Simulation summary

Within GGA-PBEsol, trigonal Al₂NP in #156 (biaxial ε∥ = +1%, (0001) plane) is found to have a total energy per atom referenced to zero strain of 2.107 meV atom⁻¹ and a mean in-plane stress (negative in compression) of 2.267 GPa.
Within GGA-PBE, tetragonal Ba₂ZrHfO₆ in #123 is found to have a ΔEf of -3.34 eV atom⁻¹.
monoclinic Ti₂PtNiSi₂ in #11 was studied in revPBE (remark: doubtful: it includes the strain energy of another functional's geometry), where its ΔEf equals -0.87 eV atom⁻¹.
orthorhombic Sc₂AlN₃ in #71 (biaxial ε∥ = -0.5%, (001) plane) was studied in MS2, where its calculated Eg equals 0.78 eV.
Within GGA-PBE, Pb2Nb2O7 in Fd-3m is found to have an atomic volume of 14.3 Å³ per atom.
Be3HgO4 in I-42m was studied in GGA-PBE, where its atomic volume equals 9.2 Å³ per atom.
Within optB86b-vdW, KCu4Se3 in P4/mmm (+1.2% uniaxial strain along [100]) is found to have a mean density of states in a window of roughly ±0.2 eV centred on EF of 0.418 states/eV per atom.
Within GGA-PBEsol, BaMnO3 in P63cm is found to have an atomic volume of 13.7 Å³ per atom. Experimentally, it has a volume of 13.46 Å³/atom (diffraction).
Within PET-OMat-S (machine-learned potential), kieserite-type MgH₂SeO₅ (+1.5% strain applied along the [010] axis) is found to have an atomic volume of 11.4 Å³ per atom.
Within PBE+D3, In3AlN4 in Pm (+1.5% biaxial strain in the (100) plane) is found to have a calculated Eg of 0.50 eV.
Within MACE-MPA-0 (machine-learned potential), orthorhombic La₂LuAl₃O₉ in #65 is found to have an atomic volume of 10.7 Å³ per atom.
Within WC, orthorhombic NaNbO₃ (sodium niobate) in #38 is found to have a calculated lowest direct band-gap energy E_dir of 2.928 eV. Measurements on NaNbO3 (Pbcm) find a smallest direct gap of 4.45 eV (295 K, spectroscopic ellipsometry).
Within MS2, cubic Ag₄Br₃Cl in #221 (remark: doubtful: it includes the strain energy of another functional's geometry) is found to have a ΔEf of -0.30 eV atom⁻¹.
orthorhombic TiHfO₄ in #51 was studied in MACE-MPA-0 (machine-learned potential), where its ΔEf equals -3.31 eV atom⁻¹. Experimentally, TiHfO4 (orthorhombic alpha-PbO2 type, disordered, Pbcn) has a formation enthalpy of -2034 kJ/mol (powder, 298 K, oxide-melt solution calorimetry with tabulated oxide enthalpies).
rhombohedral Ti₃Ta₂Nb₂N₇ in #160 was studied in WC, where its mean density of states in a window of roughly ±0.4 eV centred on EF equals 0.433 states/eV per atom.
orthorhombic BaPbPBr in #25 was studied in GGA-PBEsol (remark: without LO-TO splitting), where its highest Γ-point phonon frequency equals 262 cm⁻¹.
monoclinic Cu₃BrI₂ in #8 (ordered Cm structure) was studied in HSEsol, where its calculated Eg equals 2.19 eV.
hexagonal TaNb₂N₃ in #187 was studied in GGA-PBEsol, where its ΔEf equals -1.37 eV atom⁻¹.
Within PBE+D3(BJ), HfZrS2Se2 in Cm (+0.75% uniaxial strain along [001]) is found to have an atomic volume of 23.1 Å³ per atom.
hexagonal ZrMoN₂ in #187 (+2% biaxial (10-10) strain at constant perpendicular cell length) was studied in GGA-PBEsol (remark: doubtful), where its mean Fermi velocity ⟨vF⟩ equals 2.464 10⁵ m/s.
cubic Co₃AlB in #221 was studied in GGA-PBE (remark: doubtful), where its ΔEf equals -0.27 eV atom⁻¹.
Within GGA-PBE, trigonal Li₃Bi₂PS₆ in #164 (remark: doubtful) is found to have a hole effective mass (harmonic mean over directions) of 5.149 mₑ.
Within SevenNet-l3i5 (machine-learned potential), MgZnHf2O6 in R3 is found to have an elastic tensor component C44 of 35.21 GPa, a ν (Hill average) of 0.347, a speed of sound (longitudinal, polycrystalline) of 5.200 km/s, a transverse elastic wave velocity in the polycrystal of 2.518 km/s and a θD from the mean sound velocity of 369.7 K.
tetragonal CdGeO₂ in #99 (at 1 gigapascals) was studied in mBJ, where its me* equals 0.52 mₑ.